First-principles data

Crystal  Symmetry  System  Functional  Remark  Result  observed
Sn<sub>3</sub>Ge<sub>3</sub>Si<sub>2</sub>  P3m1  +1% biaxial strain in the (11-20) plane  PBEsol  -  cell length a 4.214 Å; lattice parameter c 13.94 Å; calculated density 4.921 g/cc; average nearest-neighbor distance 2.540 Å; shortest bond length from Si to its first coordination sphere 2.386 Å; maximum first-shell Si–neighbour separation r<sub>max</sub> 2.595 Å  -
Hf<sub>2</sub>NTe  Pmm2  -  PBE  -  cell length a 3.262 Å; unit-cell parameter b 3.401 Å; lattice parameter c 6.485 Å; calculated density 11.51 g/cc; average nearest-neighbor distance 2.516 Å  -
Ta<sub>3</sub>Nb<sub>2</sub>C<sub>5</sub>  R-3m  +1% biaxial strain in the (0001) plane, other dimensions held  r2SCAN  -  electronic density of states near the Fermi level (within about 0.2 eV) 0.345 states/eV per atom; total energy per atom referenced to zero strain 5.126 meV atom⁻¹; direction-averaged in-plane stress σ<sub>ip</sub> (positive for tension) 7.503 GPa  -
w-BN  -  -  PBE0  -  computed minimum direct band gap 10.65 eV  BN (hexagonal (h-BN), P63/mmc): smallest direct gap 6.45 eV (film, doped, 300 K, photocurrent excitation spectroscopy)
Y<sub>2</sub>SnSiO<sub>7</sub>  Cm  -  r2SCAN  -  formation energy from the elements -3.07 eV atom⁻¹  -
rutile GeO<sub>2</sub>  P4<sub>2</sub>/mnm  -1% biaxial strain in the (001) plane  PET-OMat-S (machine-learned potential)  -  atomic volume 9.6 A^3/atom  unstrained GeO2 (P42/mnm): volume 9.26 Å³/atom (diffraction)
ZnNiB  Pmn2<sub>1</sub>  -  r2SCAN  -  electronic density of states near the Fermi level (within about 0.2 eV) 0.329 states/eV per atom  -
Sn<sub>3</sub>SiC<sub>4</sub>  P-43m  +2.4% biaxial strain in the (001) plane  optB86b-vdW  -  total energy per atom referenced to zero strain 12.21 meV atom⁻¹; direction-averaged in-plane stress σ<sub>ip</sub> (positive for tension) 5.425 GPa  -
Li<sub>6</sub>ZnO<sub>4</sub>  P4<sub>2</sub>/nmc  +1% biaxial strain in the (001) plane  PET-OMAD-S (machine-learned potential)  -  total energy per atom referenced to zero strain 1.107 meV atom⁻¹; direction-averaged in-plane stress σ<sub>ip</sub> (positive for tension) 1.977 GPa  -
SnSi<sub>4</sub>Ge<sub>5</sub>  I-4m2  -0.5% uniaxial strain along [110]  LDA  -  atomic volume 21.7 A^3/atom  -
Ge2SnO4  Pbam  -  PBEsol  -  m<sub>h</sub>* (harmonic average over directions) 1.074 mₑ  -
MgGeO<sub>3</sub>  R32  -  r2SCAN  -  formation energy from the elements -2.34 eV atom⁻¹  MgGeO3 (phase not stated): formation enthalpy -1208.3 kJ/mol (298 K)
MgZnSe<sub>2</sub>  R3m  at 3 GPa  PBEsol  without LO-TO splitting  highest optical phonon frequency at Γ 318 cm^-1  -
SrCaTi<sub>2</sub>O<sub>6</sub>  Imm2  -  PBEsol  -  formation energy from the elements -3.27 eV atom⁻¹  -
Au<sub>2</sub>CuInSn  P3m1  -4.5% biaxial strain in the (11-20) plane  PBE  -  atomic volume 20.2 A^3/atom  -
Ba2HfNbO6  P4/mmm  -  MACE-MPA-0 (machine-learned potential)  -  lowest zone-centre optic mode frequency (negative when imaginary) 76.14 cm^-1  -